DFT results

When the neutral Pt self-interstitial in IrPtGe in F-43m, cubic (supercell of 24 atoms) is calculated with DFT-r2SCAN, the electronic density of states near the Fermi level (within about 0.4 eV) is 0.325 states/eV per atom.
We ran rSCAN on S substituting for O (2-fold site) in In2Ti2O7 in C2/m (1 in 21) (remark: doubtful: it includes the strain energy of another functional's geometry) and found that its energy of substitution is 3.92 eV.
We ran r²SCAN+SOC on the (100) face of LaIrGe2Si in I4mm, tetragonal (6.6 Å thin film) and found that its work function φ is 4.08 eV.
When the (11-20) surface of Pd2NiAu in R-3m (5.5 Å film) is calculated with DFT-r2SCAN, the avg. NN distance r_NN is 2.518 angstrom, the slab thickness d between the centres of the outermost atoms is 4.234 angstrom and the shortest interatomic contact is 2.336 angstrom.
We ran DFT-PBEsol on the (110) surface of PaO2 in Fm-3m (7.6 Å film) and found that its surface energy σ is 1.45 J m⁻².
When Sc2Ni4Pt4ZnAu in Pmm2, orthorhombic is calculated with BEEF-vdW (remark: doubtful: it includes the strain energy of another functional's geometry), the excess enthalpy over a mechanical mixture of Imm2 ScNi2Pt2Au and Imm2 ScNi2Pt2Zn is -6.943 meV atom⁻¹.
We ran DFT (LDA) on a freestanding sheet of GaSBr in Pmn21, orthorhombic (2 ML) and found that its cleaving energy is 0.27 J m⁻².
When Te incorporated on the Sb sublattice (site 3 of 3) in ordered InAs0.375Sb0.625 in P-1, triclinic (dopant: Te, 10%) is calculated with DFT (LDA), the electronic density of states near the Fermi level (within about 0.4 eV) is 0.516 states/eV per atom.
When the neutral C interstitial in NbWAl6 in C2/m, monoclinic (24-atom simulation cell, with respect to the elemental phases) is calculated with rSCAN (remark: doubtful: it includes the strain energy of another functional's geometry), the formation enthalpy is 1.93 eV.
We ran DFT-HSE06 on neutral antisite P on the Hg sublattice in AgHgPS4 in Pc, monoclinic (supercell of 28 atoms) (remark: doubtful) and found that its theoretical widest DOS gap near the Fermi level E_F is 1.119 eV. Measurements on undoped AgHgPS4 (Pc) find a band gap of 2.63 eV (optical band gap).
When the (11-20) surface of wurtzite AlP in P63mc (15.4 Å film) is calculated with DFT-r2SCAN, the surface energy σ is 0.95 J m⁻².
We ran DFT-HSE06 on Pd2TeSe6 in P-31m, trigonal and found that its theoretical E_gap is 0.00 eV.
We ran DFT-HSE06 on Sc4CSe2S in Cmmm, orthorhombic and found that its electronic density of states near the Fermi level (within about 0.4 eV) is 0.270 states/eV per atom, its shear modulus (VRH average) is 68.03 GPa, its modulus of elasticity (Hill average) is 166.9 GPa, its frequency of the highest optical mode at Γ in the computed cell is 468.5 cm⁻¹, its excess enthalpy over a mechanical mixture of Cmmm Sc4CSe3 and Cmmm Sc4CS3 is 63.67 meV atom⁻¹ and its Poisson's ratio (Voigt–Reuss–Hill average) is 0.227.
We ran r²SCAN+D3(BJ) on PtSeO4 in Cmcm, orthorhombic and found that its theoretical E_gap is 0.52 eV.
We ran r²SCAN+rVV10 on NaTl3Br4 in Cmmm, orthorhombic (remark: doubtful: it includes the strain energy of another functional's geometry) and found that its heat of formation is -1.28 eV/atom.
When a neutral B interstitial in Ca2IrCuN in P4/mmm (30-atom cell) is calculated with DFT-PBEsol, the electronic density of states near the Fermi level (within about 0.4 eV) is 0.329 states/eV per atom.
When the (100) face of Ta5Mo4 in I4/mmm, tetragonal (14.5 Å thin film) is calculated with DFT-r2SCAN, the work function φ is 4.02 eV.
We ran DFT-r2SCAN on L21 ScPd2Ga and found that its electronic density of states near the Fermi level (within about 0.4 eV) is 0.483 states/eV per atom.
We ran DFT-r2SCAN on Ba substituting for Cs in Cs2PtI6 in Fm-3m (25% Ba) and found that its a is 11.35 angstrom, its ⟨d⟩ from the doped site to its 12 NNs is 3.918 angstrom and its ΔV_atom/V_atom is -5.512 %.
We ran DFT-HSE06 on V3Cr5 in Cmmm, orthorhombic and found that its electronic density of states near the Fermi level (within about 0.4 eV) is 0.547 states/eV per atom.
When Cd incorporated on the Fe sublattice in L12 Fe3Ge (on 1 of 24 sublattice sites) is calculated with MS-B86bl (remark: doubtful: it includes the strain energy of another functional's geometry), the energy of substitution is 2.34 eV.
We ran DFT-HSE06 on Mn incorporated on the Cu sublattice in ScNiCu in I4mm, tetragonal (on 1 of 9 sublattice sites) (remark: doubtful: the cells may be in different spin or electronic states, so their differences needn't come from the stated change) and found that its energy of substitution is -1.67 eV.
When Zr4NbC2N3 in R3m, rhombohedral is calculated with HISS, the electronic density of states near the Fermi level (within about 0.4 eV) is 0.189 states/eV per atom.
When ordered RbKZnSi0.5Ge0.5 in Amm2, orthorhombic is calculated with SevenNet-0+D3(BJ) (machine-learned potential), the v_t (polycrystal) is 1.457 km s⁻¹ and the Debye characteristic temperature from elastic data is 154.1 K.
When the neutral N interstitial in Mo4AlGeC2 in P-6m2, hexagonal (32-atom simulation cell, with respect to the elemental phases) is calculated with DFT-PBEsol, the formation enthalpy is -1.27 eV.
We ran BEEF-vdW on Ag2Nb3Se6Te in Amm2 (remark: doubtful: it includes the strain energy of another functional's geometry) and found that its heat of formation is -0.61 eV/atom.
When the (010) face of OsBiSe in P21/c, monoclinic (6.4 Å thin film) is calculated with TPSS (remark: doubtful: it includes the strain energy of another functional's geometry), the surface energy σ is 0.91 J m⁻².
When Ir incorporated on the Al sublattice in beta1-Cu3Al in Fm-3m, cubic (on 1 of 8 sublattice sites) is calculated with DFT-HSE06, the electronic density of states near the Fermi level (within about 0.4 eV) is 0.221 states/eV per atom.
When W incorporated on the Hf sublattice (site 1 of 2) in CaHf4S8 in R-3m, rhombohedral (on 1 of 8 sublattice sites) is calculated with DFT (LDA), the electronic density of states near the Fermi level (within about 0.4 eV) is 0.313 states/eV per atom.
When Nb2WAlC2 in P63mc is calculated with DFT-r2SCAN, the electronic density of states near the Fermi level (within about 0.4 eV) is 0.383 states/eV per atom.
We ran DFT-PBEsol on a neutral Ti vacancy defect (next to 12 Fe and 4 Ti) in Ti3Fe8Al in R3m, rhombohedral (supercell of 36 atoms) (remark: doubtful) and found that its mean radial displacement of the defect's first coordination shell (positive outward) is -0.026 angstrom and its displacement d_max of the most displaced host atom is 0.157 angstrom.
When a neutral Ir vacancy in Ca2IrAgC in P4/mmm (30-atom cell, from the pure elements) is calculated with DFT (LDA), the formation enthalpy is 3.95 eV.